Calculations on nickel with r2SCAN meta-GGA yield a density of electronic states g(E) within roughly 0.2 eV on either side of the Fermi level of 1.221 states/eV per atom, an average band velocity magnitude at E$_{F}$ of 3.572 10⁵ m/s, a spin polarisation near the Fermi level of -76.84 % and a highest spin moment of any atom of 0.822 μ_B. In the lab, Ni (Fm-3m) shows an ordered moment of 0.62 μB (for Ni, neutron scattering). With DFT (PBE), we obtain for AgCu3O2 in Cmce (+2% biaxial strain in the (001) plane) a direction-averaged hole mass m$_{h}$ (harmonic mean) of 0.448 m_0. Calculations on rhombohedral C$_{5}$Nb$_{4}$Ta in R$\bar{3}$m (applied [11$\bar{2}$0]–[0001] shear of +1.5%) with DFT (PBE) yield a density of electronic states g(E) within roughly 0.2 eV on either side of the Fermi level of 0.385 states/eV per atom, an E$_{strained}$ − E$_{unstrained}$ of 1.937 meV per atom and a shear stress of 3.640 GPa. With DFT (PBE), we obtain for monoclinic Ge$_{5}$N$_{8}$Sn in Pm (+1% biaxial strain parallel to (100), zero out-of-plane strain) an E$_{strained}$ − E$_{unstrained}$ of 2.958 meV per atom and a half-trace of the in-plane stress tensor (compression negative) of 3.490 GPa. With DFT (PBE), we obtain for In2PSb in Pmm2 a formation energy of -0.1 eV per atom. With DFT-LDA, we obtain for A15 GaNb$_{3}$ in Pm$\bar{3}$n (remark: doubtful: the average over energy may be far from the value at the Fermi level itself, and can even change the other way) a density of electronic states g(E) within roughly 0.2 eV on either side of the Fermi level of 1.573 states/eV per atom. With DFT-LDA, we obtain for ScAlN2 in P3m1 a ⟨ε$_{∞}$⟩ of 5.943, a n$_{∞}$ (orientational average) of 2.438 and a birefringence n$_{∥}$ − n$_{⊥}$ relative to the optic axis of -0.004. Calculations on In4P3As in Cm with DFT (PBEsol) yield a softest optical mode frequency at q = 0 (negative if unstable) of 47.08 cm-1. Calculations on Al1 Ga1 In6 N8 in P3m1 (ε_[0001] = -3%, uniaxial) with GFN1-xTB (tight binding) yield an E$_{strained}$ − E$_{unstrained}$ of 5.315 meV per atom and a uniaxial stress σ (positive in tension) of -3.478 GPa. With PET-MAD-S 1.6 (machine-learned potential), we obtain for Ge4S3Se in Imm2 (remark: doubtful: it includes the strain energy of another functional's geometry) a formation energy of -0.2 eV per atom. Calculations on RbLaIrO4 in I4mm (+2% biaxial strain in the (100) plane) with DFT-LDA yield a density of electronic states g(E) within roughly 0.2 eV on either side of the Fermi level of 0.383 states/eV per atom. With vdW-DF, we obtain for tetragonal potassium triiodide in I4/mmm a volume per atom of 45 Å^3/atom. With PBE0@PBE, we obtain for FeSi-type RuSi in P213 (+0.75% biaxial strain in the (110) plane) (remark: doubtful: the step to a band edge, which was taken from another method's bands, may not hold here) a calculated minimum direct band gap of 0.988 eV. In the lab, unstrained RuSi (P213) shows a band gap of 0.26 eV (electrical transport). Calculations on InAlAsBi in Pm with r2SCAN meta-GGA yield a volume per atom of 30 Å^3/atom. With DFT (PBE), we obtain for trigonal InN$_{2}$Sc in P3m1 (+1.2% equibiaxial strain in (0001)) (remark: without LO-TO splitting) a highest Γ-point phonon frequency of 539 cm-1. Calculations on trigonal As$_{2}$Ga$_{3}$P in P3m1 with DFT (PBE) yield a volume per atom of 23 Å^3/atom. With rVV10, we obtain for rhombohedral Al$_{2}$GaIn$_{2}$N$_{5}$ in R3m an electron effective mass m* of 0.11 m_0. With PBEsol+D3(BJ), we obtain for tetragonal BaO$_{2}$Pb in P4/mmm an electron effective mass m* of 0.14 m_0. With DFT (PBEsol), we obtain for trigonal CaH$_{12}$I$_{2}$O$_{6}$ in P321 a volume per atom of 12 Å^3/atom. With DFT-LDA, we obtain for CdZnSSe in P3m1 (at 4 GPa) a volume per atom of 22 Å^3/atom. Calculations on orthorhombic GeO$_{4}$Sn in Cmmm (+3% equibiaxial strain in (001)) with SevenNet-l3i5 (machine-learned potential) (remark: without LO-TO splitting) yield a highest Γ-point phonon frequency of 707 cm-1. Calculations on tetragonal HfO$_{8}$SiZr$_{2}$ in P$\bar{4}$m2 with DFT-LDA (remark: doubtful: it includes the strain energy of another functional's geometry) yield a formation energy of -3.4 eV per atom. With DFT (PBE), we obtain for tetragonal perovskite strontium zirconate a volume per atom of 14 Å^3/atom. In the lab, SrZrO3 (Pnma) shows a volume of 13.79 Å³/atom (diffraction). Calculations on orthorhombic CuGaInO$_{4}$ in Imma with DFT (PBE) yield a calculated band gap of 0.0 eV. With DFT (PBE), we obtain for trigonal GeSn$_{2}$Te$_{3}$ in P$\bar{3}$m1 (-1% equibiaxial strain in (11$\bar{2}$0)) a volume per atom of 31 Å^3/atom. Calculations on a sheet of InTe (+0.5% uniaxial strain in its plane, at right angles to a shortest lattice vector) with HSE06@PBE yield an ionization energy of 5.8 eV. With DFT (PBEsol), we obtain for orthorhombic BInPSb in Pmm2 a formation energy of 0.2 eV per atom. With r2SCAN meta-GGA, we obtain for CGeNb$_{2}$ MAX phase in P6$_{3}$/mmc a formation energy of -0.6 eV per atom. Calculations on rhombohedral Pb$_{5}$S$_{5}$Se$_{2}$Sn$_{2}$ in R3m (+3% equibiaxial strain in (10$\bar{1}$0)) with DFT-LDA yield an E$_{strained}$ − E$_{unstrained}$ of 12.52 meV per atom and a half-trace of the in-plane stress tensor (compression negative) of 2.409 GPa. With r²SCAN+rVV10, we obtain for tetragonal O$_{6}$SrZr$_{3}$ in P4/mmm a formation energy of -3.0 eV per atom. Calculations on tetragonal GeO$_{8}$Sn$_{3}$ in P$\bar{4}$m2 with DFT (PBE) yield a compression modulus of 143 GPa. Calculations on trigonal C$_{2}$InV in P3m1 (uniaxial strain ∥ [0001]: -2%) with DFT (PBE) (remark: doubtful) yield a density of electronic states g(E) within roughly 0.2 eV on either side of the Fermi level of 0.292 states/eV per atom.